Within DFT-PBEsol, ordered Ba₀.₅Ca₀.₅TiO₃ (#123) (+1% equibiaxial strain in (001)) (remark: without LO-TO splitting) is found to have a highest Γ-point phonon frequency of 782 cm-1.
SnSrHf₂O₆ (#38) was studied in SevenNet-l3i5 (machine-learned potential) (remark: without LO-TO splitting), where its highest Γ-point phonon frequency equals 715 cm-1.
ordered Al₀.₂₅In₀.₇₅ (#221) was studied in MACE-MPA-0 (machine-learned potential) (remark: without LO-TO splitting), where its highest Γ-point phonon frequency equals 138 cm-1.
ordered MnSe₀.₅Te₀.₅ (#156) was studied in PET-OMat-S (machine-learned potential) (remark: not the ground state; without LO-TO splitting), where its highest Γ-point phonon frequency equals 204 cm-1.
Ni₃PdGeSi₃ (#6) was studied in PET-OMat-S (machine-learned potential) (remark: without LO-TO splitting), where its highest Γ-point phonon frequency equals 395 cm-1.
Within PET-OMat-S (machine-learned potential), BaGaGeH (#156) (remark: without LO-TO splitting) is found to have a highest Γ-point phonon frequency of 1137 cm-1.
HfZrN (#65) was studied in PET-OMat-S (machine-learned potential) (remark: without LO-TO splitting), where its highest Γ-point phonon frequency equals 503 cm-1.
Within DFT (LDA), CdZnS2 (P-4m2) (+2% uniaxial strain along [110], other dimensions held) (remark: without LO-TO splitting) is found to have a highest Γ-point phonon frequency of 308 cm-1.
rock-salt YbS (Fm-3m) was studied in DFT-PBE (remark: without LO-TO splitting), where its highest Γ-point phonon frequency equals 187 cm-1. When it is measured, the zone-centre TO phonon is 203 cm⁻¹ (77 K, IR).
ordered Sn₀.₂₅Si₀.₇₅ (#156) (1 GPa) was studied in DFT-PBEsol (remark: without LO-TO splitting), where its highest Γ-point phonon frequency equals 466 cm-1.
Within rigid-ion Morse (force field), Ba2ZrSnO6 (P4/mmm) (remark: without LO-TO splitting) is found to have a highest Γ-point phonon frequency of 846 cm-1.
Within DFT-PBE, chalcopyrite CuGaSe₂ (4 GPa) (remark: without LO-TO splitting) is found to have a highest Γ-point phonon frequency of 252 cm-1. As measured, CuGaSe2 (chalcopyrite, I-42d) at ambient pressure has a highest zone-centre phonon of 273 cm⁻¹ (single crystal, E mode, Raman).
Within DFT-PBEsol, zinc-blende FeN ([110] axis strained by +1.6%, remaining dimensions unchanged) (remark: without LO-TO splitting) is found to have a highest Γ-point phonon frequency of 638 cm-1.
Within DFT-PBEsol, SrCdAsI (#25) (remark: without LO-TO splitting) is found to have a highest Γ-point phonon frequency of 235 cm-1.
B1 RbCl was studied in PET-OMat-S (machine-learned potential) (remark: without LO-TO splitting), where its highest Γ-point phonon frequency equals 101 cm-1. Experiment gives RbCl (Fm-3m) a highest zone-centre phonon of 118 cm⁻¹ (film, far-infrared transmission).
Cu₂Nb₄O₁₁ (#12) was studied in SevenNet-0+D3(BJ) (machine-learned potential) (remark: without LO-TO splitting), where its highest Γ-point phonon frequency equals 844 cm-1.
LiLa₂ZnGa₂ (#187) was studied in MACE-MPA-0 (machine-learned potential) (remark: doubtful: it relaxed to a cell whose proportions differ from the given one's by over 8%; without LO-TO splitting), where its highest Γ-point phonon frequency equals 308 cm-1.
ordered AlP₀.₅As₀.₅ (#156) was studied in DFT (LDA) (remark: without LO-TO splitting), where its highest Γ-point phonon frequency equals 464 cm-1.
CuZn3O4 (Amm2) was studied in MACE-MPA-0 (machine-learned potential) (remark: without LO-TO splitting), where its highest Γ-point phonon frequency equals 499 cm-1.
ordered Ge₀.₈₇₅Si₀.₁₂₅ (#25) (+3% equibiaxial strain in (100)) was studied in DFT (LDA) (remark: without LO-TO splitting), where its highest Γ-point phonon frequency equals 365 cm-1.
Within GFN1-xTB (tight binding), SnSi2Ge3 (I-4m2) (+3% biaxial strain in the (001) plane, other dimensions held) (remark: without LO-TO splitting) is found to have a highest Γ-point phonon frequency of 295 cm-1.
Within SevenNet-0 (machine-learned potential), a sheet of GeSSe (remark: without LO-TO splitting) is found to have a highest Γ-point phonon frequency of 311 cm-1.
Within SevenNet-l3i5 (machine-learned potential), 2H delafossite CuAlO₂ (remark: without LO-TO splitting) is found to have a highest Γ-point phonon frequency of 782 cm-1. Experiment gives CuAlO2 (delafossite, R-3m) a highest zone-centre phonon of 767 cm⁻¹ (powder, Raman spectroscopy).
Cd₅HgS₃Te₃ (#156) was studied in PET-MAD-S 1.6 (machine-learned potential) (remark: without LO-TO splitting), where its highest Γ-point phonon frequency equals 273 cm-1.
Within PET-OMAD-S+D3(BJ) (machine-learned potential), γ-InSe (#160) (3 GPa) (remark: without LO-TO splitting) is found to have a highest Γ-point phonon frequency of 242 cm-1. When InSe (gamma (layered), R3m) at ambient pressure is measured, the highest zone-centre phonon is 227 cm⁻¹ (Raman).
ordered Sn₀.₂₅Si₀.₇₅O₂ (#65) ([100] axis strained by +2.4%, remaining dimensions unchanged) was studied in DFT-PBEsol (remark: without LO-TO splitting), where its highest Γ-point phonon frequency equals 889 cm-1.
ordered KCl₀.₅Br₀.₅ (#166) (under uniaxial strain of +1.5% in the [112̄0] direction) was studied in SevenNet-l3i5+D3(BJ) (machine-learned potential) (remark: without LO-TO splitting), where its highest Γ-point phonon frequency equals 145 cm-1.
Within PET-OMat-S (machine-learned potential), NbCoSi (#189) (remark: without LO-TO splitting) is found to have a highest Γ-point phonon frequency of 422 cm-1.
Within DFT-PBE, ordered Mg₀.₅Zn₀.₅S₀.₅Se₀.₅ (#160) (at the lattice parameters of CdZnSSe) (remark: doubtful; without LO-TO splitting) is found to have a highest Γ-point phonon frequency of 300 cm-1.
Within DFT-PBEsol, PbSrTiZrO₆ (#216) (remark: without LO-TO splitting) is found to have a highest Γ-point phonon frequency of 832 cm-1.
Within Tersoff (force field), Ge₅Si (#156) (0.5 GPa) (remark: without LO-TO splitting) is found to have a highest Γ-point phonon frequency of 428 cm-1.
Within DFT-PBEsol, TaN (#194) (remark: without LO-TO splitting) is found to have a highest Γ-point phonon frequency of 563 cm-1.